First-principles data

According to MACE-MPA-0 (machine-learned potential), epsilon-Cu3Sn (space group Pmmn) (+3% shear strain between [010] and [100]) has an energy difference ΔE with respect to the unstrained lattice of 1.636 meV per atom and a shear stress σs of 1.204 GPa.

According to optB86b-vdW, In2AlAs3 (space group C2221) has a directionally averaged hole effective mass (harmonic mean) of 0.073 m_0.

At the PBEsol level, Hf2RuAu (space group Fm-3m, cubic) (at the lattice parameters of Hf2RuCu) shows a near-Fermi-level density of states (DOS, window half-width ≈ 0.2 eV) of 0.718 states/eV per atom and an average band velocity magnitude at EF of 5.300 10⁵ m/s.

When MnPt (P4/mmm) is measured, the ordered moment is 4.3 μB (for Mn, atomically ordered). According to OFR2, MnPt (space group Pmma) has a near-Fermi-level density of states (DOS, window half-width ≈ 0.4 eV) of 0.475 states/eV per atom and a largest local spin magnetic moment μ_spin of 3.806 Bohr magnetons.

At the WC level, Cs2CdGeCl6 (space group Fm-3m, cubic) shows an E_f of -1.62 eV atom⁻¹.

At the HSEsol level, Ge5Sb3 (space group Pm-3m) shows a calculated energy band gap of 0.00 eV.

According to r²SCAN, Zr3N2 (space group R-3m, rhombohedral) (uniaxial strain ∥ [1-100]: +2.4%) has a calculated energy band gap of 0.00 eV.

According to SCAN, Zr2ZnAl (space group I4/mmm, tetragonal) has a near-Fermi-level density of states (DOS, window half-width ≈ 0.2 eV) of 0.715 states/eV per atom and an average band velocity magnitude at EF of 4.106 10⁵ m/s.

According to HSE06, YGa2AlAs4 (space group I-42m, tetragonal) has a min. optical phonon freq. at Γ (imag. as negative) of 65.12 cm⁻¹.

According to r²SCAN, ScHfGa6 (space group P4/mmm, tetragonal) has a volume of 16.8 Å³/atom.

According to r2SCAN+rVV10, RuMn (space group R-3m, rhombohedral) (at the lattice parameters of NiMn) has a calculated energy band gap of 0.00 eV.

Measurements on Mg2Si (Fm-3m) find a = 6.338 Å (cubic) and a density of 1.94 g/cm³ (cubic, 298 K). At the r²SCAN level, cubic dimagnesium silicide shows an a of 6.328 Å, a ρ_calc of 2.010 g/cm^3, a mean NN distance of 2.740 Å, a minimum first-shell distance around Mg of 2.740 Å and a maximum distance from Mg to its first-shell neighbors of 2.740 Å.

Experiment gives ZnAs (Pbca) at ambient pressure a thermal conductivity of 2 W/(m K) (295 K, total conductivity measured at 2-400 K). At the r²SCAN level, ZnAs (space group Pbca) (at 16 GPa) shows a min. optical phonon freq. at Γ (imag. as negative) of 47.12 cm⁻¹, an average κL at 300 K of 4.960 W/m·K and an isotropic average of the lattice thermal conductivity tensor at 300 K in the absence of isotopic disorder of 4.994 W/m·K.

At the optB86b-vdW level, ZrTi2Se6 (space group R-3, rhombohedral) ((0001) plane strained biaxially by +4.5%) shows a near-Fermi-level density of states (DOS, window half-width ≈ 0.2 eV) of 0.419 states/eV per atom.

At the r²SCAN level, In2Ga2N3As (space group P3m1, trigonal) shows an E_f of -0.18 eV atom⁻¹.

According to LDA, MnAu2Ga (space group Fm-3m, cubic) (uniaxial strain ∥ [110]: -1.2%) has a near-Fermi-level density of states (DOS, window half-width ≈ 0.2 eV) of 0.432 states/eV per atom, an average band velocity magnitude at EF of 7.377 10⁵ m/s, a degree of spin polarisation around EF of -17.05 % and a largest local spin magnetic moment μ_spin of 3.671 Bohr magnetons.

According to r²SCAN, TaNbPdNi (space group P4mm, tetragonal) has a near-Fermi-level density of states (DOS, window half-width ≈ 0.2 eV) of 0.574 states/eV per atom, an average band velocity magnitude at EF of 4.071 10⁵ m/s, an unscreened plasma energy averaged over polarisation directions of 4.492 eV, an in-plane Drude plasma frequency of 4.803 eV, a bare c-axis plasma frequency ωp,c of 3.792 eV and a direction-averaged resistivity scaling figure of merit (ρ0λ) of 12.37 10⁻¹⁶ Ω m².

In experiments on unstrained CrSi2 (P6422), the volume is 12.02 Å³/atom (diffraction). According to BLYP, C40 chromium disilicide ((0001) plane strained biaxially by -3%) has a volume of 11.9 Å³/atom.

According to HSE12s, CuPd2In3 (space group P-3m1, trigonal) has a bulk modulus B0 of 112 GPa.

At the PBEsol level, Mg2Hg2SSe3 (space group P3m1, trigonal) ((10-10) plane strained biaxially by -1%) shows a volume of 26.4 Å³/atom.

According to PBEsol, SrLa2InN (space group P4/mmm, tetragonal) has an E_f of -0.81 eV atom⁻¹.

At the r2SCAN+D3(BJ) level, Pd7Cd (space group Fm-3m) (+1.2% uniaxial strain along [110]) shows a near-Fermi-level density of states (DOS, window half-width ≈ 0.2 eV) of 1.331 states/eV per atom, an energy difference ΔE with respect to the unstrained lattice of 0.897 meV per atom and a longitudinal stress in uniaxial tension (+) or compression (−) of 1.515 GPa.

According to HSE06, ScAl2N3 (space group I-4m2) (-0.75% uniaxial strain along [100]) has a calculated minimum direct band gap of 3.598 eV.

According to r2SCAN+D3(BJ)-ATM, cadmium metagermanate ilmenite (space group R-3, rhombohedral) has a min. optical phonon freq. at Γ (imag. as negative) of 115.2 cm⁻¹, a mean electronic dielectric constant ε∞ of 4.181, a static refractive index n(0) averaged over directions of 2.045 and a Δn (ne − no) of 0.007.

According to PBEsol, Mg4SSe2Te (space group P-4m2, tetragonal) has an electron band mass of 0.20 m_0.

According to GFN1-xTB (tight binding), 2H-tungsten disulphide (ε_biax = +1.5% in the (0001) plane, all other strains zero) (remark: doubtful: it relaxed to a cell whose proportions differ from the given one's by over 8%) has an energy difference ΔE with respect to the unstrained lattice of 5.683 meV per atom and a ⟨σ∥⟩ (tension positive) of 3.441 GPa.

At the r²SCAN level, Sc6In3PN2 (space group C2/m, monoclinic) (remark: without LO-TO splitting) shows a top zone-centre optical mode of 449 cm⁻¹.

According to r²SCAN, BeZnPb2P2As2 (space group P1, triclinic) has an E_f of -0.11 eV atom⁻¹.

At the RS-DDH level, AuIrS2 (space group R-3m, rhombohedral) (uniaxial strain ∥ [0001]: +2%) shows a calculated energy band gap of 1.57 eV.

As measured, unstrained LaLuO3 (perovskite, Pnma) has an optical gap of 5.6 eV. According to PBEsol, orthorhombic lanthanum lutetium oxide (ε_biax = +2% in the (001) plane, all other strains zero) has a calculated minimum direct band gap of 4.150 eV.

According to optB86b-vdW, K2Cd2SSe2 (space group C2/m, monoclinic) (remark: doubtful) has a directionally averaged hole effective mass (harmonic mean) of 0.626 m_0.

According to PBEsol, SnGe4SSe4 (space group R3m) (remark: without LO-TO splitting) has a top zone-centre optical mode of 229 cm⁻¹.